Computed values

[B3LYP] monoclinic copper germanium sulphide [Cc]: theoretical lowest direct band-gap energy E_dir = 1.673 eV; vs experimental value: band gap 1.59 eV (exciton photoluminescence)
[r2SCAN-L] PdNi₃GeSi₃ [R3]: theoretical bandgap energy = 0.00 eV
[rVV10] PdTe₂Br₆ [P-1], at 8 GPa: m_h* (harmonic average over directions) = 0.610 m0
[HSEsol] B₂SbAs [Cm], Cm order with 50% unlike pairs (remark: doubtful: it includes the strain energy of another functional's geometry): E − E(Cm order, 44% unlike pairs) = -5.936 meV/atom
[HSE] CaZn₂O₃ [Immm]: theoretical lowest direct band-gap energy E_dir = 3.608 eV, isotropic shear modulus μ (Hill approximation) = 55.38 GPa, Hill Young's modulus E_H = 146.2 GPa, isotropic Poisson ratio (VRH) = 0.320, isotropic aggregate V_P = 6.318 km/s, v_t (polycrystal) = 3.253 km/s
[PET-OMat-S (machine-learned potential)] BaPbSn₂O₆ [Amm2], -0.5% biaxial strain in the (001) plane: cell volume per atom = 14.5 Å³ per atom
[SOGGA] wurtzite mercury(II) telluride [P6₃mc]: compression modulus = 43 GPa; vs experimental value: HgTe (zincblende, F-43m): bulk modulus 43 GPa
[MN12-L] Cr₄NiGaC₂ [P-6m2], +1.5% uniaxial strain along [11-20]: R at 589 nm = 60.60 %, refractive index at a wavelength of 589 nm = 3.337, optical extinction coefficient at a wavelength of 589 nm = 3.882, refractive index at a wavelength of 193 nm = 2.046, optical extinction coefficient at a wavelength of 193 nm = 3.031
[GGA-PBEsol] RbIrAsO₆ [P312] (remark: doubtful): cell volume per atom = 15.6 Å³ per atom
[optB86b-vdW] vanadium monoarsenide [I4₁md]: compression modulus = 155 GPa
[M08-SO] H₄CoO₂Br₂ [C2/m]: net magnetization = 0.33 μ_B/atom
[HSE] Fe₅Al₄Si [P4/mmm]: theoretical bandgap energy = 0.00 eV
[MS-B86bl] Nb₃CoNi₂Si₃ [P3m1]: theoretical bandgap energy = 0.00 eV
[HSE] carborundum [P3m1]: optical absorption threshold at 10 per micron = 5.714 eV, R at 589 nm = 18.41 %, refractive index at a wavelength of 589 nm = 2.503, optical extinction coefficient at a wavelength of 589 nm = 0.000, refractive index at a wavelength of 193 nm = 3.616, optical extinction coefficient at a wavelength of 193 nm = 0.526; vs experimental value: SiC (phase not stated): refractive index 2.67 (infrared)
[r²SCAN] polonium [R-3m] (remark: doubtful): near-Fermi-level density of states (DOS, window half-width ≈ 0.2 eV) = 0.567 states/eV per atom, average v_F = 16.67 10⁵ m/s
[PET-OMat-S (machine-learned potential)] CaRuSi₃ [Cmmm]: isotropic shear modulus μ (Hill approximation) = 43.37 GPa, Hill Young's modulus E_H = 112.8 GPa, isotropic Poisson ratio (VRH) = 0.300, isotropic aggregate V_P = 6.109 km/s, v_t (polycrystal) = 3.265 km/s, Debye temperature from elastic constants = 411.2 K